Crystal  Space group  Method  Atomic volume [Å3/atom]  experimental value
hexagonal Li3Sn  P6_3/mmc  DFT (PBE)  20  -
Cs2RbBiF6  Fm-3m  DFT (r2SCAN)  24  volume = 22.96 Å³/atom (diffraction)
monoclinic CuFe3S5  Cc  DFT (r2SCAN)  20  -
orthorhombic Rb2PtP2  Cmcm  DFT (PBE)  30  -
tetragonal Ba2AgH5  P4/mmm  hybrid DFT (HSE06)  17  -
trigonal Ca2MnPCl3  P3m1  r2SCAN+rVV10  25  -
cubic MgMnIr2  Fm-3m  DFT (r2SCAN)  14  -
tetragonal AgBa2InO4  P4/mmm  r2SCAN+rVV10  18  -
orthorhombic CdFeO3  Pnma  DFT (r2SCAN)  10  -
triclinic AuTeS  P-1  r2SCAN+D4  25  -
rhombohedral TlLu(CO3)2  R-3  PBE0  15  -
Ac3Pt4Ge4  Immm  DFT (r2SCAN)  23  -
hexagonal BCl3  P6_3/m  optB86b-vdW  25  volume = 26.21 Å³/atom (diffraction)
rhombohedral Ba2BiNbO6  R-3  DFT (PBE)  16  -
LaYbSb  I4/mmm  r2SCAN+rVV10  31  -
BaOs4Sb12  Im-3  r2SCAN+rVV10  24  -
monoclinic LiCr4MoS8  P2/m  DFT (r2SCAN)  17  -
cubic Ta4Co3Sn4  P-43m  DFT (r2SCAN)  18  -
Ba2SiSe4  P21/m  r2SCANh  31  -
tetragonal Hf3Ga2  P4/mbm  DFT (r2SCAN)  19  -
tetragonal Mn2Cu3ZnAl2  P-4m2  DFT (r2SCAN)  13  -
triclinic C4H2S4  P1  rev-vdW-DF2  16  -
triclinic (H2SO4)2(N3S4)(HSO4)  P1  r2SCAN+D4  15  -
MgMn2N2  I4/mmm  DFT (r2SCAN)  11  -
AgCl6  R-3  DFT (PBE)  49  -
trigonal Cu2HgHfTe4  P3_1  HSEsol  29  -
hexagonal TbHTe  P-6m2  r2SCAN+rVV10  19  -
tetragonal Pb2AlF4  I4/mmm  DFT (r2SCAN)  17  -
CsAuCl4  C2/c  r2SCAN+rVV10  30  -
monoclinic Ca2BeF6  C2  hybrid DFT (HSE06)  12  -
orthorhombic K2CoO3  Cmcm  DFT (r2SCAN)  20  -
cubic Mg2GeO4  Fd-3m  DFT (r2SCAN)  10  volume = 10.01 Å³/atom (diffraction)